Computed values

According to HSE06, orthorhombic Cu2SiS3 [Imm2] has a computed band-gap energy of 1.2 eV. When Cu2SiS3 (phase not stated) is measured, the band gap is 2.56 eV.
At the r2SCAN level, Cu2HfP2 [P-3m1] (at 4 GPa) shows a computed band-gap energy of 0.0 eV.
According to PBEsol, layered LiMoO2 [R-3m] (at 2 GPa) has a computed band-gap energy of 0.0 eV.
At the HSE06 level, Pb5GeSn4 [I-4m2] (at 4 GPa) shows a computed band-gap energy of 0.0 eV.
According to B1WC, trigonal Ba3Zr2PbO9 [P-3m1] (biaxially strained by -0.75% in the (0001) plane) has a computed band-gap energy of 4.4 eV.
According to HSE06, trigonal Ru2NiAl3 [P-3m1] (biaxially strained by +4.5% in the (0001) plane) has a computed band-gap energy of 0.0 eV.
According to HSE06, monoclinic Mg2HfO4 [C2/m] has a computed band-gap energy of 5.5 eV.
At the r2SCAN level, tetragonal BeZnGe2As4 [I-4] (uniaxially strained by +0.5% along [110]) shows a computed band-gap energy of 0.9 eV.
At the r2SCAN level, cubic TiRhCo4 [F-43m] (remark: doubtful) shows a computed band-gap energy of 0.0 eV.
At the r2SCAN level, thortveitite-type Sc2Si2O7 (biaxially strained by -2.4% in the (001) plane) shows a computed band-gap energy of 5.0 eV.
According to r2SCAN, Sr5CaAg4Zn2 [C2/m] (at 4 GPa) has a computed band-gap energy of 0.0 eV.
According to HSE06, A15 V3Ge [Pm-3n] has a computed band-gap energy of 0.0 eV. As measured, V3Ge (Pm-3n) has a band gap of 0 eV (A15, a metal, no gap).
At the HSE06 level, MgTi4AlC2 [P-6m2] (on the lattice of MgV4AlC2) shows a computed band-gap energy of 0.0 eV.
According to LC-ωPBE, monoclinic ZrS3 [P21/m] (uniaxially strained by +1.5% along [100]) has a computed band-gap energy of 6.9 eV. As measured, unstrained ZrS3 (P21/m) has a band gap of 2.0 eV (roughly, at an unstated temperature).
According to SOGGA11, tetragonal Zr2As [I4/mmm] (pressurized to 4 GPa) has a computed band-gap energy of 0.0 eV.
According to HSE12s, Ti2CuIn [P4/mmm] has a computed band-gap energy of 0.0 eV.
At the HSE06 level, tetragonal CaIrCoSi2 [I-4m2] shows a computed band-gap energy of 0.0 eV.
At the HSE06 level, monoclinic Y2ScPt6Pd3 [C2/m] (ε_biax = +1.5% in the (010) plane, all other strains zero) shows a computed band-gap energy of 0.0 eV.
According to r2SCAN+rVV10+SOC, PtTeI2 [P21/m] has a computed band-gap energy of 0.6 eV.
At the AM05 level, monoclinic HfTiCN [P2/m] shows a computed band-gap energy of 0.0 eV.
According to r2SCAN+D3(BJ), trigonal Au2Al3 [P-3m1] has a computed band-gap energy of 0.0 eV.
At the r2SCAN+rVV10 level, tetragonal Ga5P3As2 [I-4m2] (constrained to the In5P3As2 lattice) shows a computed band-gap energy of 0.0 eV. When unstrained GaAs0.4P0.6 (alloy, F-43m) is measured, the band gap is 2.1 eV (300 K).
At the r2SCAN+rVV10 level, orthorhombic TeO2F2 [Pmm2] (constrained to the WO2F2 lattice) (remark: doubtful: the gap is so narrow that the bands may be crossed or inverted) shows a computed band-gap energy of 0.1 eV.
At the LDA level, tetragonal Pb4SSe2Te [P4/mmm] shows a computed band-gap energy of 0.0 eV.